When rhombohedral Ag3AsSe3 (R3c) is calculated with SCAN, the E_f is -0.1 eV/atom. As measured, Ag3AsSe3 (R3c) has a formation enthalpy of -101.8 kJ/mol (powder, 298 K, EMF with solid electrolyte).

We ran DFT (r2SCAN) on rhombohedral PdFe3Li3O8 (R-3m) (+0.8% equibiaxial strain in (0001)) and found that its (0001) out-of-plane strain is -0.522 %.

When trigonal Zn4S3Se (P3m1) (under an applied pressure of 1.5 GPa) is calculated with DFT (PBEsol), the min. optical phonon freq. at Γ (imag. as negative) is 46.26 cm⁻¹.

We ran DFT (PBE) on fluorite-type CoSi2 (Fm-3m) (+2% uniaxial strain along [111]) and found that its near-Fermi-level density of states (DOS, window half-width ≈ 0.2 eV) is 0.359 states/eV per atom, its average v_F is 7.150 10⁵ m/s, its strain-induced change in total energy is 3.140 meV/atom and its tension-positive uniaxial stress is 4.076 GPa.

We ran DFT (LDA) on cubic PbZrO3 (Pm-3m) and found that its E_f is -2.8 eV/atom.

We ran MACE-MPA-0 (machine-learned potential) on L12-ordered Fe3Pt and found that its polycrystalline longitudinal sound velocity is 4.489 km s⁻¹, its polycrystalline shear wave velocity is 2.042 km s⁻¹ and its Debye characteristic temperature from elastic data is 290.9 K.

We ran DFT (LDA) on rhombohedral Bi2ScSbTe6 (R3m) and found that its direction-averaged hole mass m_h (harmonic mean) is 0.120 m₀.

When In3GaSe2S2 (P3m1) (+3% biaxial strain in the (0001) plane) is calculated with DFT (r2SCAN), the theoretical lowest direct bandgap is 0.487 eV.

We ran DFT (PBEsol) on tetragonal Ni2Pt3Fe5 (P4/mmm) (+1.5% [100] uniaxial strain) and found that its theoretical bandgap is 0.0 eV.

When tetragonal Al2PtCo (P4/mmm) (+2% equibiaxial strain in (001)) is calculated with RPBE, the near-Fermi-level density of states (DOS, window half-width ≈ 0.2 eV) is 0.341 states/eV per atom, the average v_F is 6.598 10⁵ m/s, the spin polarisation in the vicinity of the Fermi level is 31.10 % and the maximum spin magnetic moment on a single atom is 0.761 Bohr magnetons.

When TaWN2 (P3m1) (+1% biaxial strain in the (11-20) plane) is calculated with DFT (PBE), the (11-20) out-of-plane strain is -1.404 %.

When a sheet of PdTaNbTe6 is calculated with rVV10 (remark: doubtful: it includes the strain energy of another functional's geometry), the E_f is -0.1 eV/atom.

We ran PBEsol+D3(BJ) on rhombohedral AlInPAs (R3m) (+3% equibiaxial strain in (0001)) and found that its strain-induced change in total energy is 18.49 meV/atom and its mean in-plane stress (negative in compression) is 4.085 GPa.

When hcp Re (+1% equibiaxial strain in (11-20)) is calculated with DFT (PBE), the (11-20) out-of-plane strain is -0.782 %.

When tetragonal In4BPAs4 (I4mm) is calculated with GFN1-xTB (tight binding) (remark: without LO-TO splitting), the maximum zone-center phonon frequency (no LO-TO splitting) is 674 cm⁻¹.

When ZnGeN2 (P-6m2) is calculated with r2SCAN+D3(BJ) (remark: doubtful), the near-Fermi-level density of states (DOS, window half-width ≈ 0.2 eV) is 0.315 states/eV per atom.

When NaLiIn2Se4 (C2221) is calculated with PET-OMat-S (machine-learned potential) (remark: without LO-TO splitting), the maximum zone-center phonon frequency (no LO-TO splitting) is 308 cm⁻¹.

We ran DFT (PBE) on a two-dimensional crystal of Hf3Se5S (under an in-plane biaxial strain of +0.8%) and found that its direction-averaged hole mass m_h (harmonic mean) is 0.200 m₀, its strain-induced change in total energy is 0.885 meV/atom and its average in-plane stress (tensile positive) is 0.653 N/m.

We ran DFT (PBE) on tetragonal GeSi7 (P-4m2) (biaxially strained by -3% in the (001) plane, cell otherwise fixed) and found that its theoretical bandgap is 0.3 eV.

We ran DFT (PBEsol) on monoclinic HfSi2O6 (C2) and found that its atomic volume is 16 Å3/atom.

When tetragonal SnZrBa2O6 (P4/mmm) is calculated with mBJ, the direction-averaged hole mass m_h (harmonic mean) is 1.775 m₀.

We ran optB88-vdW on tetragonal NbTi2N3 (I4/mmm) (+2.25% equibiaxial strain in (001)) and found that its near-Fermi-level density of states (DOS, window half-width ≈ 0.2 eV) is 0.474 states/eV per atom.

We ran DFT (PBEsol) on BaPbZr2O6 (Pmm2) and found that its direction-averaged hole mass m_h (harmonic mean) is 0.702 m₀.

When monoclinic Cr4KCsAs4 (C2/m) (under an applied pressure of 4 GPa) is calculated with PET-OMat-S (machine-learned potential), the atomic volume is 20 Å3/atom.

When cubic Si4Ge3C (P-43m) is calculated with PET-OMAD-S (machine-learned potential), the atomic volume is 18 Å3/atom.

When rhombohedral Al5Sb3Bi2 (R3m) is calculated with PET-OMat-S (machine-learned potential), the atomic volume is 32 Å3/atom.

We ran DFT (PBEsol) on orthorhombic Ru2GeSi (Pmn21) and found that its lattice constant a is 2.974 Å, its unit-cell parameter b is 5.861 Å, its lattice parameter c is 6.370 Å, its density is 9.058 g/cc, its mean NN distance is 2.455 Å and its shortest Ru–neighbor distance in the first coordination shell is 2.436 Å.

We ran HSE06@PBE on tetragonal HfZrBa2O6 (P4/mmm) (initial structure: P4/mmm) and found that its theoretical bandgap is 5.1 eV.

We ran DFT (PBE) on a two-dimensional crystal of InSe and found that its electron affinity χ is 4.5 eV.

When rock-salt CaSe is calculated with DFT (PBEsol), the theoretical bandgap is 2.0 eV. Experimentally, it has a band gap of 3.85 eV (NaCl structure, 2 K, indirect, X-Gamma).

When tetragonal TaSbS8 (P422) is calculated with PET-OMat-S (machine-learned potential), the E_f is -0.2 eV/atom.

We ran DFT (PBE) on orthorhombic Ge2CO6 (C222) (under an applied pressure of 2.5 GPa) and found that its lattice constant a is 5.005 Å, its unit-cell parameter b is 8.547 Å, its lattice parameter c is 5.523 Å, its density is 3.561 g/cc, its mean NN distance is 1.546 Å and its shortest C–neighbor distance in the first coordination shell is 1.386 Å.